TiZr2S3Se3 in R3 was studied in r²SCAN0, where its theoretical band gap Eg equals 1.9 eV.
Within revPBE0, Sc3Ra2BaSi3H3 in R3 is found to have a theoretical band gap Eg of 2.2 eV.
Within DFT (r2SCAN), VS3 in Cmcm (on the lattice of NbS3) (remark: doubtful: the gap is so narrow that the bands may be crossed or inverted) is found to have a theoretical band gap Eg of 0.0 eV.
CoRu3Sc2 in R-3m was studied in DFT (r2SCAN), where its theoretical band gap Eg equals 0.0 eV.
Within evGW0@PBEsol, BiPbRb in P6_3mc is found to have a theoretical band gap Eg of 0.4 eV.
Within hybrid DFT (HSE06), L12 Ir3Ti (at 2 GPa) is found to have a theoretical band gap Eg of 0.0 eV.
AlGa6N3Sb4 in Imm2 (on the lattice of Ga6AlN3As4) was studied in DFT (r2SCAN), where its theoretical band gap Eg equals 0.0 eV.
Tl3Pd2Y in P6/mmm was studied in hybrid DFT (HSE06), where its theoretical band gap Eg equals 0.0 eV.
TaHf2S5Te in P3m1 was studied in DFT (r2SCAN), where its theoretical band gap Eg equals 0.0 eV.
ordered ZrIrSi0.75Ge0.25 in Pm (-4.5% uniaxial strain along [100]) was studied in HISS, where its theoretical band gap Eg equals 0.0 eV.
Within hybrid DFT (HSE06), Al2CuRhFe2Ti2 in P-4m2 is found to have a theoretical band gap Eg of 0.0 eV.
Within BEEF-vdW, CoCs2SeSF in Cm (-1% uniaxial strain along [11-20]) is found to have a theoretical band gap Eg of 0.9 eV.
Within DFT-PBEsol, ZrGeO4 in I41/amd (on the lattice of UGeO4) is found to have a theoretical band gap Eg of 3.3 eV.
Within DFT-PBEsol, As2Ir2O7 in Fd-3m is found to have a theoretical band gap Eg of 0.0 eV.
Ga3CoSc3Ge2 in P-62m (+1.5% uniaxial strain along [1-100], other dimensions held) was studied in hybrid DFT (HSE06), where its theoretical band gap Eg equals 0.0 eV.
Mg2GaAl3O8 in R3m (+2.4% biaxial strain in the (10-10) plane, other dimensions held) was studied in hybrid DFT (HSE06), where its theoretical band gap Eg equals 4.9 eV.
MnFe in P4/mmm was studied in TM (remark: doubtful), where its theoretical band gap Eg equals 0.0 eV.
As measured, unstrained HfS3 (monoclinic P2_1/m, P21/m) has a band gap of 2.45 eV (single crystal, UV-VIS absorption). Within HSE06+D3, HfS3 in P2_1/m (-3% uniaxial strain along [100]) is found to have a theoretical band gap Eg of 1.9 eV.
Within HSEsol, Ir2SrSi2 in I4/mmm (+1.5% uniaxial strain along [100]) is found to have a theoretical band gap Eg of 0.0 eV.
Measurements on unstrained V3Au (A15, Pm-3n) find a band gap of 0 eV (a metal, no gap). Within hybrid DFT (HSE06), A15 V3Au in Pm-3n (+1.5% biaxial strain in the (111) plane, other dimensions held) is found to have a theoretical band gap Eg of 0.0 eV.
Cu9Mn2Sb in P4/mmm (at 3 GPa) was studied in OFR2, where its theoretical band gap Eg equals 0.0 eV.
C10H8Br2Cl2P2Pt in P-1 was studied in HSE06+D3(BJ), where its theoretical band gap Eg equals 2.9 eV.
C18H18Cl2N2O2 in P-1 was studied in DFT (LDA), where its theoretical band gap Eg equals 2.8 eV.
Zn2Ge3O8 in C2/m was studied in hybrid DFT (HSE06), where its theoretical band gap Eg equals 4.2 eV.